Computed values

formula & space group & case & functional & remark & result & experiment \\
\hline
B2 cobalt aluminide(110) surface & - & 5.9 Å film & LDA & - & work function 5.10 eV & - \\
Cd4ZnS3Se2 & Cm & As substituting for S (site 1 of 3), 1 in 9 & r2SCAN & doubtful: the moment doesn't fit the electron count, so bands are partly filled on this k-mesh & computed widest gap near the Fermi level 0.884 eV; computed gap between filled and empty levels 0.000 eV & - \\
Ga₂AlAs₃(100) surface & Imm2, #44 & 4.0 Å film & PBE+D3(BJ) & - & ionization energy 5.27 eV & - \\
Hf2SSe2Te & P3m1 & Sb substituting for Te, 1 in 4 & PBE+D3(BJ) & doubtful: the average over energy may be far from the value at the Fermi level itself, and can even change the other way & density of states within about 0.4 eV of the Fermi level 0.249 states/eV per atom & - \\
alpha-tungsten disilicide & - & As_Si, 25% As & LDA & - & density of states within about 0.4 eV of the Fermi level 0.272 states/eV per atom & - \\
Ge₃Sn & Cm, #8 & - & r2SCAN & - & computed band gap 0.00 eV & - \\
zirconium titanate & Pmn2₁, #31 & - & PBEsol & - & energy of formation -3.21 eV/atom & ZrTiO4 (Pbcn): formation enthalpy -2024.1 kJ/mol (298 K) \\
Ga₂AlP₃(112̄0) surface & P3m1, #156 & 5.8 Å film & PBE & - & computed band gap 0.42 eV & - \\
β-diniobium nitride & - & - & LDA & - & density of states within about 0.2 eV of the Fermi level 0.385 states/eV per atom & - \\
CdTiPAs & R3m, #160 & - & PBEsol & doubtful & static permittivity 21.2 & - \\
MgZrSb₂ & R3̄m, #166 & S_Sb, 1 in 14 & PBEsol & - & substitution energy -1.74 eV & - \\
MgZnSe₂(110) surface & P4/mmm, #123 & 8.2 Å film & r2SCAN & - & density of states within about 0.2 eV of the Fermi level 0.063 states/eV per atom & - \\
SnSi₅ & Fmm2, #42 & Ge_Si (site 6 of 7), 1 in 30 & PET-OMAD-S (machine-learned potential) & - & substitution energy 0.00 eV & - \\
CsK₃Ag₂Bi₂ & Pm, #6 & - & HSE06@PBE & - & computed band gap 1.13 eV & - \\
Ge₂HfSi₃N₈ & Pm, #6 & - & LAK & doubtful: it includes the strain energy of another functional's geometry & energy of formation -0.87 eV/atom & - \\
Rh3Si2 & P-3m1 & Pt substituting for Rh (12-fold site), 1 in 18 & PBEsol & - & density of states within about 0.4 eV of the Fermi level 0.222 states/eV per atom & - \\
aluminum tantalate(100) surface & C2/m, #12 & 11.6 Å film & PBEsol & - & computed smallest direct gap 3.957 eV & - \\
SrCaBr₂Cl₂ & R3m, #160 & - & rev-vdW-DF2 & - & hole mass (harmonic mean over directions) 0.928 m_e & - \\
Fe₃PdN & Pm3̄m, #221 & O_N, 12.5% O & PBE & - & density of states within about 0.4 eV of the Fermi level 0.829 states/eV per atom; spin polarisation near the Fermi level -66.31 %; net spin moment of the cell 65.68 μB; largest spin moment on one atom 2.614 μB & - \\
2H-molybdenum ditelluride & - & two-dimensional structure, 3 layers & r2SCAN & - & electron affinity 3.93 eV & MoTe2 (P63/mmc): electron affinity 4.14 eV (film, 5.6 nm, UPS valence edge combined with the Tauc gap) \\
SiGe & Imm2 & Sb substituting for Ge (next to 3 Ge and 1 Si), under -1% of biaxial strain in the (001) plane ({10-10} on the underlying hexagonal axes), 1 in 16 & PBE & - & lattice constant a 3.913 Å; lattice constant b 12.92 Å; lattice constant c 6.977 Å; mean distance from the doped site to its 4 nearest neighbours 2.612 Å; change in volume per atom 1.407 % & - \\
HfZrSi₂O₈ & I4̄m2, #119 & - & SevenNet-l3i5+D3(BJ) (machine-learned potential) & - & volume 11.0 Å³/atom & - \\
indium antimonide & - & (110)-oriented film, about 9 Å thick & PBE & - & electron affinity 3.87 eV & - \\
alpha-quartz germanium dioxide & - & neutral V_Ge, 27-atom cell & PBEsol & doubtful & largest spin moment on one atom 0.618 μB & - \\